Simulation summary

AlB$_3$N$_4$ (space group P3m1) was studied in PET-OMAD-S (machine-learned potential), where its mean atomic volume equals 7.0 Å3/atom. Within PET-OMat-S (machine-learned potential), rock-salt ZrN (space group Fm-3m) is found to have a mean atomic volume of 12.1 Å3/atom. When it is measured, the volume is 11.99 Å³/atom (diffraction). PdPtGeSi (space group Pm) was studied in PBEsol, where its mean atomic volume equals 15.4 Å3/atom. Within PET-MAD-S 1.6 (machine-learned potential), NaLi$_3$AgCl$_3$Br$_2$ (space group Imm2) is found to have a mean atomic volume of 20.7 Å3/atom. Within MACE-MPA-0 (machine-learned potential), B20 NiSi (space group P213) is found to have a mean atomic volume of 11.2 Å3/atom. In experiments on NiSi (Pnma), the volume is 12.15 Å³/atom (diffraction). Pd$_5$Pt$_3$GeSi$_7$ (space group Pm) was studied in PBEsol, where its mean atomic volume equals 14.8 Å3/atom. Ti$_2$TaVGe$_2$Si$_6$ (space group C2) was studied in PBEsol, where its mean atomic volume equals 14.0 Å3/atom. HfGeO4 (space group Cmmm) was studied in PET-MAD-S 1.6 (machine-learned potential), where its mean atomic volume equals 10.9 Å3/atom. As measured, HfGeO4 (I41/a) has a volume of 10.34 Å³/atom (diffraction). Fe$_6$AlInC$_2$ (space group Fm-3m) was studied in AM05, where its mean atomic volume equals 10.6 Å3/atom. Within LAK, In$_2$Ga$_2$AsSb$_3$ (space group Amm2) is found to have a mean atomic volume of 32.3 Å3/atom. Within r²SCAN, body-centered cubic Mo is found to have a mean atomic volume of 15.6 Å3/atom. Experiment gives it a volume of 15.57 Å³/atom (diffraction). Within PBE, ilmenite-type ZnSnO$_3$ (space group R-3) is found to have a mean atomic volume of 11.9 Å3/atom.